First-principles data

Er3Fe7C2 (P63/mmc) by DFT (PBE) => ΔEf -0.15 eV atom⁻¹
NaBr (Fm-3m), on the lattice of AgBr by DFT (r2SCAN) => average nearest-neighbor distance ⟨dNN⟩ 2.892 angstrom, mean distance between the sodium site and the 6 closest atoms 2.892 angstrom
NbWCrSi6 (I4mm, No. 107) by PET-OMat-S (machine-learned potential) => ΔEf -0.36 eV atom⁻¹
NbS2 (P-3m1) by DFT (LDA) => calculated energy gap 0.00 eV; vs observed: NbS2 (P63/mmc): band gap 0 eV (a metal, no gap)
HfTiSiGe (Pmm2, No. 25) by DFT (r2SCAN) => N(E) within ~0.2 eV of EF 0.411 states/eV per atom
Ta3AlC4 (Cmmm, No. 65) by LAK => V/N 10.9 Å³ per atom
InGaAl2O6 (R3, No. 146) by SevenNet-l3i5 (machine-learned potential) => lowest optical phonon frequency at Γ (imaginary shown as negative) 158.4 cm⁻¹
BaSrBi (Imm2, No. 44) by DFT (PBE) => lattice parameter a 5.257 angstrom, length of lattice vector b 5.303 angstrom, c 18.70 angstrom, density ρ 5.529 g/cm3, average nearest-neighbor distance ⟨dNN⟩ 3.538 angstrom
GeSc2Se2Te2, 2D slab by DFT (PBEsol) (remark: doubtful) => work function φ 4.63 eV
Zn2SSe (P3m1, No. 156), (0001) in-plane biaxial strain of +4.5% by DFT (PBEsol) (remark: doubtful) => average ε∞ 6.898, directionally averaged long-wavelength refractive index 2.626
Bi (Im-3m, No. 229) by DFT (PBEsol) => N(E) within ~0.2 eV of EF 0.640 states/eV per atom, Fermi velocity averaged over the Fermi surface 13.82 10⁵ m/s
H2CdGeO4 (Pm, No. 6), under biaxial strain of +1% in the (001) plane, other dimensions fixed by revPBE => calculated minimum vertical band gap 1.373 eV
RbLiAu2 (P4/mmm, No. 123), at p = 8 GPa by DFT (PBE) (remark: doubtful) => Fermi velocity averaged over the Fermi surface 5.436 10⁵ m/s
delta-VN by DFT (r2SCAN) => N(E) within ~0.2 eV of EF 0.817 states/eV per atom, Fermi velocity averaged over the Fermi surface 4.337 10⁵ m/s
SrTiO2Se (Pmm2, No. 25), at p = 2.5 GPa by PET-OMat-S (machine-learned potential) => lowest optical phonon frequency at Γ (imaginary shown as negative) -117.0 cm⁻¹
HfZr3V2N6 (P-3m1, No. 164) by WC (remark: doubtful) => N(E) within ~0.4 eV of EF 0.630 states/eV per atom
SiO2 (P6222, No. 180) by DFT (PBEsol) => calculated minimum vertical band gap 6.245 eV; vs observed: SiO2 (P42/mnm): optical gap 8.75 eV (single crystal, 290 K, optical absorption threshold)
CoPd3Ni2 (Amm2, No. 38) by RPBE => net magnetization 0.74 μB/atom
C15 Laves phase BaPd2 by PET-OMat-S (machine-learned potential) => GH 25.81 GPa, VRH-averaged elastic modulus E 68.92 GPa, elastic constant C11 96.47 GPa, elastic constant C12 56.10 GPa, elastic constant C44 30.43 GPa, νH 0.335
Co2AgAl3 (Cm, No. 8) by DFT (PBE) => lattice parameter a 9.208 angstrom, length of lattice vector b 2.829 angstrom, c 6.562 angstrom, density ρ 6.232 g/cm3, average nearest-neighbor distance ⟨dNN⟩ 2.463 angstrom, β angle of the conventional unit cell 107.0 degrees
YSc2InN4 (P4mm, No. 99), at p = 5 GPa by DFT (PBE) => V/N 12.4 Å³ per atom
WMoTe4 (P-6m2) by optB88-vdW (remark: doubtful) => hole eff. mass (directional harmonic avg.) 1.311 m₀
LiAgSe (P4/nmm, No. 129), (001) in-plane biaxial strain of -1% by MACE-MPA-0 (machine-learned potential) => V/N 18.3 Å³ per atom
MgRuO3 (R-3, No. 148) by DFT (PBE) => density ρ 5.346 g/cm3, average nearest-neighbor distance ⟨dNN⟩ 2.022 angstrom, lattice parameter a 5.105 angstrom, c 14.32 angstrom, mean distance between the ruthenium site and the 6 closest atoms 2.024 angstrom